First-principles data

Ge$_{2}$MgSSe$_{2}$ (P$\bar{3}$m1, no. 164) / SCAN+rVV10 / ΔE$_{f}$: -0.59 eV atom⁻¹
Mn$_{2}$B (I4/mcm, no. 140), at 8 GPa / DFT (r2SCAN) / atomic volume: 8.4 Å^3/atom [measured: Mn2B (I4/mcm) at ambient pressure: volume = 9.29 Å³/atom (diffraction)]
In$_{2}$MgTe$_{4}$ (Ama2, no. 40) / DFT (r2SCAN) / isotropic aggregate V$_{S}$: 1.634 km/s / θ$_{D}$ from elastic constants: 163.6 K
Rb2TaSBr5 (I4mm), on the lattice of Cs2TaSBr5 / evGW@r²SCAN / calculated direct band gap: 5.053 eV
C4H12F4O2Se2Pb2 (P-1), at 4.5 GPa / r²SCAN+rVV10+SOC / harmonic mean of the directional hole effective masses: 3.967 m_0
Cd5ZnS2Te4 (Cm), +1.5% biaxial strain in the (001) plane / hybrid DFT (HSE06) / longest center-to-vertex distance in the Zn coordination polyhedron: 2.374 Å / out-of-plane strain ε$_{⊥}$ for the (001) orientation: -1.141 %
PdW (P4/nmm, no. 129) / DFT (r2SCAN) / ΔE$_{f}$: 0.16 eV atom⁻¹
CrCo3 (Pmmm) / DFT-PBEsol / ΔE$_{f}$: 0.05 eV atom⁻¹
Pb7S5Se2 (R-3m), at 4 GPa / DFT (r2SCAN) / a: 4.178 Å / cell parameter along the c axis: 71.59 Å / calculated density: 8.142 g/cc / ⟨d$_{NN}$⟩: 2.947 Å
Fe$_{2}$HfB$_{2}$ (I4/mmm, no. 139) / DFT-PBEsol / a: 3.370 Å / cell parameter along the c axis: 8.888 Å / calculated density: 10.26 g/cc / ⟨d$_{NN}$⟩: 2.104 Å / smallest first-neighbour distance of hafnium: 2.557 Å / longest center-to-vertex distance in the Hf coordination polyhedron: 2.789 Å
NiIr$_{5}$ (P4/mmm, no. 123), lattice fixed to that of Ir$_{5}$Pt / r²SCAN+rVV10 / average DOS within approximately ±0.2 eV of the Fermi level: 1.105 states/eV per atom
C$_{6}$H$_{9}$N$_{3}$S$_{2}$ (P2$_{1}$, no. 4), (001) in-plane biaxial strain of +3%, no out-of-plane cell relaxation / optB88-vdW / calculated energy gap: 1.84 eV